Simulation summary

formula  space group  system  functional  calculated band gap [eV]  experiment
InGaAl2N4  P-42m  +2% uniaxial strain along [100], other dimensions held  HSE06@PBE  2.76  -
CuInSSe  R3m  -0.5% uniaxial strain along [11-20]  PBE+D4  0.00  unstrained CuInSSe (I-42d): band gap 1.25 eV (powder, diffuse reflectance)
ScGe2SbTe5  P3m1  +1.6% uniaxial strain along [1-100]  HSEsol  0.60  -
HgZnSe2  P3m1  P3m1 order with 38% unlike pairs  hybrid DFT (HSE06)  0.62  -
InGaAl2P4  R3m  -3% biaxial strain in the (0001) plane, other dimensions held  DFT (PBEsol)  0.81  -
Na4Cl3Br  I4/mmm  +1.5% biaxial strain in the (100) plane  HSE06@PBE  5.82  -
LuYAl2O6  P4/mmm  -  DFT (r2SCAN)  3.51  -
M'-yttrium tantalate  -  at 7.5 GPa  PBE0@PBE  6.63  YTaO4 (P2/c): optical gap 5.1 eV (at an unstated temperature, from absorption and luminescence, on a powder)
8H-silicon carbide  -  +1.6% biaxial strain in the (10-10) plane  HSE06@PBE  2.46  unstrained SiC (8H, P63mc): band gap 2.86 eV (indirect, exciton gap)
InGaAlN3  P3m1  -0.75% biaxial strain in the (0001) plane  HSE06@PBE  1.83  -
potassium triselenide  Pnma  on the lattice of K2Te3  HSE06@PBE  1.83  -
Y2InGaO6  R3  -  hybrid DFT (HSE06)  4.54  -
Fe3GaC  Pm-3m  no spin  rSCAN  0.00  -
CaYGaO4  I4mm  -  PBE0@PBE  6.31  -
cesium fluoride  -  sheet  hybrid DFT (HSE06)  5.65  -
YInGa2O6  P-3m1  -  DFT (PBE)  1.99  -
Sc2AlInN4  Pmm2  -  DFT (PBE)  1.27  -
TaSbO5  I4mm  -  HSE06@PBE  3.90  -
GeSe2O6  P2_1/c  -  DFT (PBE)  3.61  band gap 5.27 eV (powder, optical diffuse reflectance)
ScNbH2  Pmmm  +2.4% uniaxial strain along [100]  DFT (r2SCAN)  0.00  -
CaH2O2  -  sheet  HSE06@PBE  5.37  -
BaPd2P2  P4/mmm  on the lattice of BaPd2As2  vdW-DF-cx  0.00  -
silver nitrate  R-3c  on the lattice of NaNO3  DFT (PBE)  1.60  -
Bi3SbSTe5  P1  +2.25% shear strain between [010] and [100]  PBEsol+D3(BJ)  0.22  -
Au3In3N2Sb2  P4mm  at 2 GPa  DFT-LDA  0.00  -
CdZnSn2O6  R3  +1% biaxial strain in the (0001) plane  DFT (PBEsol)  1.09  -
Mg2ScNbO6  P4/mmm  -  DFT (r2SCAN)  1.72  -
CuAlCr4S8  F-43m  at 6 GPa  DFT (PBE)  0.00  -
GeZrTi2O8  I-4m2  -  DFT (r2SCAN)  2.21  -
InAlSeTe  P3m1  -0.8% biaxial strain in the (0001) plane  rev-vdW-DF2  0.32  -
antifluorite Na2S  Fm-3m  -  PBE0  4.12  -
cubic Laves phase NbCr2  -  -2% biaxial strain in the (111) plane  LDA (VWN)  0.00  -